Computed values

## ordered Si2.5Ge0.5C2 (R3m)
PET-MAD-S 1.6 (machine-learned potential) results
elastic stiffness constant C11: 318.5 GPa
elastic stiffness constant C12: 86.63 GPa
elastic stiffness constant C13: 1.28 GPa
elastic stiffness constant C33: 102.4 GPa
elastic stiffness constant C44: -27.74 GPa

## Re3CuZn4 (Im-3m)
PET-OMat-S (machine-learned potential) results
elastic stiffness constant C11: 137.2 GPa
elastic stiffness constant C12: 219.5 GPa
elastic stiffness constant C44: 130.8 GPa
maximum zone-centre vibrational frequency of the computational cell: 258.7 cm⁻¹

## Ti2NiCN2 (P3m1)
MACE-MPA-0 (machine-learned potential) results
elastic stiffness constant C11: 335.8 GPa
elastic stiffness constant C12: 161.9 GPa
elastic stiffness constant C13: 104.2 GPa
elastic stiffness constant C33: 228.4 GPa
elastic stiffness constant C44: -119.8 GPa

## Ni3Au3Sn2 (P-6m2)
MACE-MPA-0 (machine-learned potential) results
elastic stiffness constant C11: 100.9 GPa
elastic stiffness constant C12: 101.7 GPa
elastic stiffness constant C13: 110.2 GPa
elastic stiffness constant C33: 173.1 GPa
elastic stiffness constant C44: 38.72 GPa

## body-centered cubic lead
SevenNet-0 (machine-learned potential) results
remark: doubtful: the cell is unstable against strain in DFT
elastic stiffness constant C11: 34.44 GPa
elastic stiffness constant C12: 35.45 GPa
elastic stiffness constant C44: 10.10 GPa

## face-centered cubic platinum
GFN1-xTB (tight binding) results
elastic stiffness constant C11: 198.2 GPa
elastic stiffness constant C12: 189.4 GPa
elastic stiffness constant C44: -20.34 GPa
experiment: C11 = 347 GPa (fcc), C12 = 251 GPa (fcc), C44 = 76.5 GPa (fcc)

## YGa2Al3N6 (P3m1)
DFT-PBE results
remark: doubtful: the cell is unstable against strain in DFT
elastic stiffness constant C11: 289.7 GPa
elastic stiffness constant C12: 97.68 GPa
elastic stiffness constant C13: 87.58 GPa
elastic stiffness constant C33: 326.9 GPa
elastic stiffness constant C44: -59.76 GPa

## MnPtAgGe (F-43m)
PET-OMat-S (machine-learned potential) results
elastic stiffness constant C11: 104.0 GPa
elastic stiffness constant C12: 110.9 GPa
elastic stiffness constant C44: 44.14 GPa

## BaZn2CTe (P3m1), in the unit cell of BaCd2CTe
DFT-PBE results
elastic stiffness constant C11: -55.74 GPa
elastic stiffness constant C12: 102.3 GPa
elastic stiffness constant C13: 8.07 GPa
elastic stiffness constant C33: 50.94 GPa
elastic stiffness constant C44: 11.53 GPa

## Au (Im-3m)
PET-OMat-S (machine-learned potential) results
elastic stiffness constant C11: 139.2 GPa
elastic stiffness constant C12: 140.6 GPa
elastic stiffness constant C44: 44.53 GPa

## NbZrO4 (P-4m2)
MACE-MPA-0 (machine-learned potential) results
elastic stiffness constant C11: 314.8 GPa
elastic stiffness constant C12: 225.0 GPa
elastic stiffness constant C13: 83.54 GPa
elastic stiffness constant C33: 280.6 GPa
elastic stiffness constant C44: -36.00 GPa

## CdSnSTe (P3m1)
PET-MAD-S 1.6 (machine-learned potential) results
elastic stiffness constant C11: 59.03 GPa
elastic stiffness constant C12: 27.24 GPa
elastic stiffness constant C13: 7.24 GPa
elastic stiffness constant C33: 19.77 GPa
elastic stiffness constant C44: -4.29 GPa

## ZrGa8 (I4/mmm)
PET-OMAD-S (machine-learned potential) results
elastic stiffness constant C11: 55.05 GPa
elastic stiffness constant C12: 135.0 GPa
elastic stiffness constant C13: 50.36 GPa
elastic stiffness constant C33: 110.0 GPa
elastic stiffness constant C44: -12.97 GPa

## MgZnNI (R3m)
PET-OMat-S (machine-learned potential) results
elastic stiffness constant C11: 146.2 GPa
elastic stiffness constant C12: 46.68 GPa
elastic stiffness constant C13: 17.22 GPa
elastic stiffness constant C33: 85.38 GPa
elastic stiffness constant C44: -22.07 GPa

## AgNaF2 (R-3m)
PBE+D3 results
elastic stiffness constant C11: 52.55 GPa
elastic stiffness constant C12: 36.49 GPa
elastic stiffness constant C13: 42.77 GPa
elastic stiffness constant C33: 85.14 GPa
elastic stiffness constant C44: -7.63 GPa

## Ni2MnGa (Fm-3m)
CHGNet 0.3.0 (machine-learned potential) results
elastic stiffness constant C11: 122.9 GPa
elastic stiffness constant C12: 135.1 GPa
elastic stiffness constant C44: 45.59 GPa
experiment: C11 = 136 GPa (ultrasonic velocities at room temperature), C12 = 143 GPa (L2_1 austenite, single crystal, 300 K, near-stoichiometric, ultrasound), C44 = 102 GPa (L2_1)

## NiO (P42/mmc), on the lattice of PdO
PET-OMat-S (machine-learned potential) results
elastic stiffness constant C11: 142.1 GPa
elastic stiffness constant C12: -14.01 GPa
elastic stiffness constant C13: -6.05 GPa
elastic stiffness constant C33: 203.0 GPa
elastic stiffness constant C44: 16.60 GPa

## GePdO2 (P4/mmm)
MACE-MPA-0 (machine-learned potential) results
elastic stiffness constant C11: 333.4 GPa
elastic stiffness constant C12: 172.4 GPa
elastic stiffness constant C13: 59.40 GPa
elastic stiffness constant C33: 124.5 GPa
elastic stiffness constant C44: -7.85 GPa

## Ti2NiSi (I-4m2)
PET-OMat-S (machine-learned potential) results
elastic stiffness constant C11: 81.54 GPa
elastic stiffness constant C12: 282.2 GPa
elastic stiffness constant C13: 91.72 GPa
elastic stiffness constant C33: 215.6 GPa
elastic stiffness constant C44: 44.16 GPa

## hafnium germanate (HfGeO4) (P-4m2)
DFT-PBE results
remark: doubtful: the cell is unstable against strain in DFT
elastic stiffness constant C11: 238.2 GPa
elastic stiffness constant C12: 253.2 GPa
elastic stiffness constant C13: 72.19 GPa
elastic stiffness constant C33: 175.1 GPa
elastic stiffness constant C44: -2627 GPa

## BaSrVSnO6 (P3m1)
MACE-MPA-0 (machine-learned potential) results
elastic stiffness constant C11: 92.21 GPa
elastic stiffness constant C12: 35.41 GPa
elastic stiffness constant C13: 18.96 GPa
elastic stiffness constant C33: 222.5 GPa
elastic stiffness constant C44: -16.89 GPa

## MgAg2La (Fm-3m)
PET-OMat-S (machine-learned potential) results
elastic stiffness constant C11: 71.80 GPa
elastic stiffness constant C12: 48.03 GPa
elastic stiffness constant C44: -0.15 GPa

## Ag5AsBr2 (R-3m)
MACE-MPA-0 (machine-learned potential) results
elastic stiffness constant C11: 43.42 GPa
elastic stiffness constant C12: 40.75 GPa
elastic stiffness constant C13: 30.32 GPa
elastic stiffness constant C33: 46.30 GPa
elastic stiffness constant C44: 7.62 GPa

## La2SnN2S2 (P-6m2)
PET-MAD-S 1.6 (machine-learned potential) results
elastic stiffness constant C11: 156.5 GPa
elastic stiffness constant C12: 69.09 GPa
elastic stiffness constant C13: 36.46 GPa
elastic stiffness constant C33: 226.2 GPa
elastic stiffness constant C44: -34.01 GPa